Simulation summary

With PBE+D3(BJ), we obtain for the cadmium tin sulfide CdSnS2 in R3m, no. 160 (-1.5% uniaxial strain along [1-100]) (remark: without LO-TO splitting) a top optical phonon of 301 cm⁻¹.
Calculations on As2Sn2O7 in Fd-3m, no. 227 with PBEsol (remark: without LO-TO splitting) yield a top optical phonon of 742 cm⁻¹.
As measured, unstrained ZrO2 (tetragonal, P42/nmc) has a highest zone-centre phonon of 648 cm⁻¹ (powder, Raman spectroscopy). Calculations on tetragonal ZrO2 (+3.6% biaxial strain in the (001) plane, other dimensions held) with optB88-vdW (remark: without LO-TO splitting) yield a top optical phonon of 592 cm⁻¹.
As measured, PtTe (R-3m) has a highest zone-centre phonon of 185.1 cm⁻¹ (film, Raman). With r2SCAN, we obtain for the platinum telluride PtTe in P4_2/mmc, no. 131 (remark: without LO-TO splitting) a top optical phonon of 216 cm⁻¹.